DFT results

| Compound | Space group | Case | Theory | Remark | Ionization potential (IP) [eV] | experiment |
|---|---|---|---|---|---|---|
| InAl₂As₃ (indium aluminum arsenide) | Pmn2₁, orthorhombic | (100) surface, 8.2 Å thick film | MS0 | - | 5.49 | - |
| Ca₂CdSb₂ (calcium cadmium antimonide) | Cmc2₁, orthorhombic | (010) surface, 8.6 Å thick film | r2SCAN | - | 3.33 | - |
| Cu₂SnS₃ (copper tin sulfide) | - | (010) surface slab, thickness ≈ 11 Å, indices referred to the ordered cell | r2SCAN | - | 4.80 | - |
| CaHgBr₂ (calcium mercury bromide) | R3̄m, rhombohedral | (112̄0) surface, 4.1 Å thick film | LDA | - | 5.32 | - |
| (100) ordered Ga₀.₂Al₀.₈N surface | I4̄, tetragonal | 7.0 Å thick film | HSEsol | - | 6.50 | - |
| Lu₂ZrO₅ (lutetium zirconium oxide) | Cmcm, orthorhombic | (110) surface, 7.6 Å thick film | PBEsol | - | 5.61 | - |
| LiTlZnSe2 | C2/m | (010) surface, 8.3 Å film | PBEsol | - | 5.00 | - |
| (100) CaGa₂SiN₄ surface | I4̄2m, tetragonal | 7.4 Å thick film | LDA | - | 5.52 | - |
| Ca₂AlNbO₆ (calcium aluminum niobium oxide) | P2₁/c, monoclinic | (010) surface, 5.4 Å thick film | HSE06 | - | 6.01 | - |
| BSe | R3̄m, rhombohedral | two-dimensional structure, 2-layer | HSE06+D3(BJ) | - | 5.84 | - |
| CaOBr | - | two-dimensional structure | r2SCAN+rVV10 | - | 7.77 | - |
| LiGdO₂ (lithium gadolinium oxide) | Pnma, orthorhombic | (001) surface, 7.9 Å thick film | HSEsol | - | 5.24 | - |
| GaAlNAs | P2221 | (110) surface, 10.7 Å film | TM | - | 4.80 | - |
| (110) half-Heusler NaCdAs surface | - | 9.2 Å thick film | HSE06 | - | 3.89 | - |
| NiSiSe | - | (100) film, about 8 Å thick, with Te for the outermost Se | optB88-vdW | - | 4.53 | - |
| TiRuO3 | P21/m | (010) surface, 11.0 Å film | SOGGA | - | 3.96 | - |
| (100) Tl₂HSBr surface | P2₁/m, monoclinic | 6.0 Å thick film | LDA | - | 5.15 | - |
| (010) laurionite-type HPbOI surface | - | 10.4 Å thick film | sX-LDA | - | 5.94 | - |
| MgAgCl₃ (magnesium silver chloride) | P2₁/m, monoclinic | (010) surface, 13.0 Å thick film | PBEsol | - | 6.53 | - |
| CaSnO₃ (calcium tin oxide) | R3̄, rhombohedral | (101̄1) surface, 18.2 Å thick film | r2SCAN | - | 5.22 | CaSnO3 (Pnma): ionisation energy 8.207 eV (film, 17 nm, in situ UPS) |
| (100) Ba₂SbSnP surface | P2₁/m, monoclinic | 7.4 Å thick film | N12-SX | - | 2.88 | - |
| PbTe₂ (lead telluride) | I4/mcm, tetragonal | (100) surface, 13.8 Å thick film | r2SCAN | - | 4.86 | - |
| (112̄0) rhombohedral BaBiO₃ surface | - | 12.4 Å thick film | PBEsol | - | 4.97 | - |
| (001) scheelite-type RbReO₄ surface | - | 13.0 Å thick film | r2SCAN | - | 7.82 | - |
| (010) Sb₂Se₃ surface | P2₁/m, monoclinic | 4.0 Å thick film | optB88-vdW | - | 5.45 | Sb2Se3 (orthorhombic, Pbnm setting, Pnma): ionisation energy 5.13 eV ((100) face, XPS valence band edge and secondary electron cut-off) |
| (112̄0) ordered In₀.₅Al₁.₅NP surface | P3m1, trigonal | 5.3 Å thick film | r2SCAN | - | 5.34 | - |
| TiCl₂ (titanium chloride) | Fmm2, orthorhombic | two-dimensional structure, 2-layer | MS1 | - | 4.19 | - |
| AgGaS2 | Pna21 | (010) surface, 11.9 Å film | HISS | - | 7.03 | - |
| WMoVSe₆ (tungsten molybdenum vanadium selenide) | - | neutral selenium-site vacancy (next to 1 V and 2 W) in a sheet, supercell size: 27 atoms | r2SCAN | doubtful | 5.44 | - |
| KNa₂VO₄ (potassium sodium vanadium oxide) | - | (100) surface slab, film thickness ~14 Å, plane indexed on the ordered lattice, Se replacing the outermost O atoms | HSE12 | - | 6.90 | - |
| CsLiCd₃O₄ (cesium lithium cadmium oxide) | Cm, monoclinic | (010) surface, 3.7 Å thick film | PBEsol | - | 3.45 | - |
| (112̄0) Sc₂CS surface | P6₃/mmc, hexagonal | 8.5 Å thick film | r2SCAN | - | 4.20 | - |